First-principles data

## Ga2PtCa(001) (#63), 3.5 Å film
hybrid DFT (HSE06) results
remark: doubtful: it includes the strain energy of another functional's geometry
surface energy: 1.12 J/m²

## TiNa2GeO5 (#129)
hybrid DFT (HSE06) results
lattice constant a: 6.641 Å
lattice constant c: 5.171 Å
lab value: a = 6.658, c = 5.161 Å (diffraction)

## SnInAu(110) (#216), 11.7 Å film
HSEsol+SOC results
calculated band gap: 0.00 eV

## Ag2K3RbSb2 (#6), Sb_Ag^0, 32-atom cell, from the pure elements
DFT (r2SCAN) results
remark: doubtful
defect formation energy: 0.63 eV

## Hf3Zr4VN8 (R-3m), neutral Zr vacancy (site 2 of 2), 32-atom cell
DFT (r2SCAN) results
mean outward shift of the defect site's first shell of neighbours: 0.093 Å
largest shift of a host atom: 0.107 Å

## MnSr3N3 (#63)
AM05 results
remark: doubtful
calculated widest gap near the Fermi level: 0.244 eV

## K3AgH4 (Imm2)
DFT-PBEsol results
calculated band gap: 2.16 eV

## Ca2Ir3ZnGa4 (P-4m2)
DFT-PBEsol results
density of states within about 0.4 eV of the Fermi level: 0.457 states/eV per atom